Ru, -1.5% equibiaxial strain in (10-10) by GFN1-xTB (tight binding) -> E_strain 10.32 meV atom⁻¹, average in-plane normal stress (+ tensile, − compressive) -8.196 GPa
rhombohedral C2 Hf1 Si1 [R3m] by PET-OMat-S (machine-learned potential) (remark: without LO-TO splitting) -> highest Γ-point phonon frequency 763 1/cm
R8 Ge [R-3], -1.5% equibiaxial strain in (11-20) by Tersoff (force field) (remark: doubtful: the reference from which the result counts may be unsound) -> E_strain 28.05 meV atom⁻¹
BiI [Fm-3m] by LDA (VWN) -> N(E) within ~0.2 eV of E_F 0.837 states/eV per atom, avg. Fermi velocity v_F 10.32 10⁵ m/s
demicheleite-(I) (BiSI) by r2SCAN+D3(BJ) -> cell length a 8.601 angstrom, b 4.173 angstrom, c lattice constant 10.39 angstrom, volumetric mass density 6.551 g/cm³, average nearest-neighbor distance ⟨d_NN⟩ 2.799 angstrom, minimum first-shell distance around S 2.594 angstrom; vs experiment: a = 8.46, b = 4.14, c = 10.15 Å (diffraction, on the paper's own axes), density 6.87 g/cm³ (298 K, X-ray)
Rh by PBEsol -> N(E) within ~0.2 eV of E_F 1.216 states/eV per atom, avg. Fermi velocity v_F 6.418 10⁵ m/s
monoclinic Ge1 O6 Ti2 [C2] by LDA (remark: doubtful) -> electron effective mass m* 1.82 mₑ
Ag2CuSn [P-6m2], on the lattice of Pd2CuSn by r2SCAN -> N(E) within ~0.2 eV of E_F 0.389 states/eV per atom
cubic Ag3 Pt1 [Pm-3m], +2.25% equibiaxial strain in (001) by PBEsol -> lowest q = 0 optical phonon frequency ν_opt (minus sign if imaginary) 100.7 1/cm
orthorhombic F6 Sn2 Zn1 [Immm] by PBE (remark: doubtful: it includes the strain energy of another functional's geometry) -> enthalpy of formation -2.17 eV atom⁻¹
rhombohedral C2 K2 O6 Zn1 [R-3m] by MACE-MPA-0 (machine-learned potential) -> enthalpy of formation -1.75 eV atom⁻¹
orthorhombic Ag1 As1 Cl1 In1 [I2_12_12_1], +2% equibiaxial strain in (001) by PBE (remark: doubtful: the gap is so narrow that the bands may be inverted) -> electron effective mass m* 0.08 mₑ